DFT-PBEsol predicts that Ga2S3 [I41md] has a bulk modulus B0 of 30 GPa. In the lab, Ga2S3 (Cc) shows a bulk modulus of 49 GPa (powder, high-pressure X-ray diffraction data of Lai et al.). DFT (LDA) predicts that the (100) surface of NbRhAu [I4mm] (8.4 Å film) (remark: doubtful: it includes the strain energy of another functional's geometry) has a surface formation energy of 2.83 J m-2.